Calculated properties

Sr5As2S2 (#62) was studied in DFT (r2SCAN), where its cell volume per atom equals 30.7 Å³/atom.
Within r²SCAN+rVV10, AlMoO3(PO4) (#14) is found to have a cell volume per atom of 13.7 Å³/atom.
Mn2NbSn (#225) was studied in r²SCAN+rVV10, where its calculated density equals 8.15 g/cm3, its energy above the lowest-energy combination of other phases equals -12 meV/atom, its cohesive energy Ec equals 4.44 eV atom⁻¹ and its electronic DOS g(EF) equals 0.38 per eV per atom.
C19N(010) surface (#2) was studied in r²SCAN+rVV10, where its work function φ equals 5.75 eV.
In the lab, FeO(OH) (Pnma) shows an ordered moment of 3.8 μB (powder, for Fe, quoted from Bocquet and Kennedy). In the lab, FeO(OH) (α, goethite, Pnma) shows a saturation magnetisation of 0.0025 T (298 K, approximate, weak ferromagnetism of antiferromagnet). gamma-iron oxyhydroxide (#36) was studied in r²SCAN+U+rVV10, where its largest site-resolved magnetic moment equals 3.97 μ_B, its volume magnetization μ0M equals 0.00 T and its energy gain of the FM state over the most stable alternative spin configuration equals -106 meV per magnetic atom.
Within r²SCAN+rVV10, LiYZrON2 (#156) is found to have a net spin moment of 0.00 μB/atom.
ZrTiCr2Ge2 (#31) was studied in DFT (r2SCAN), where its net spin moment equals 0.00 μB/atom.
Within DFT (r2SCAN), Bi2Te2O7 (C2/m) is found to have a cell volume per atom of 16.8 Å³/atom.
The (0001) surface of CuNiO3 (R-3) was studied in DFT (r2SCAN), where its work function φ equals 6.01 eV.
Within r²SCAN+U, lithium iron arsenate (LiFeAsO4) (#7) is found to have a cell volume per atom of 13.1 Å³/atom.
NiCo2SnO6 (C2/m) was studied in r²SCAN+U+rVV10, where its enthalpy of formation equals -1.32 eV atom⁻¹.
Cs2CaTe2 (#72) was studied in r²SCAN+rVV10, where its K0 equals 15 GPa.
Within r²SCAN+U+rVV10, TiSbCO5 (#12) is found to have an enthalpy of formation of -2.04 eV atom⁻¹.
Within r²SCAN+rVV10, ZrSnO3 (#167) is found to have a net spin moment of 0.00 μB/atom.
Th2ReTe (#166) was studied in r²SCAN+rVV10, where its calculated bandgap energy equals 0.00 eV.
Within DFT (r2SCAN), K8Os3Nb5O24 (#139) is found to have a cell volume per atom of 12.4 Å³/atom.
Within r²SCANh, Ba2Ag2PbBi2Te4 (#166) is found to have a net spin moment of 0.00 μB/atom.
Within r²SCAN+U, Ga4VO8 (C2/m) is found to have an enthalpy of formation of -2.24 eV atom⁻¹.
Sr2GeTcO6 (#225) was studied in DFT (r2SCAN), where its cell volume per atom equals 11.8 Å³/atom.
Within DFT (r2SCAN), Cr2Co4P3 (#62) is found to have a K0 of 188 GPa.
Experimentally, BiNbO4 (phase not stated) has a density of 7.297 g/cm³ (from XRD lattice parameters). BiNbO4 (Cmc21) was studied in SCAN, where its calculated density equals 5.59 g/cm3.
Within DFT (r2SCAN), MgCoS2 (#122) is found to have an enthalpy of formation of -1.03 eV atom⁻¹.
Fe11O16 (#74) was studied in r²SCAN+U, where its cell volume per atom equals 11.0 Å³/atom.
Mo3Mn(110) surface (#123) was studied in DFT (r2SCAN), where its work function φ equals 4.56 eV.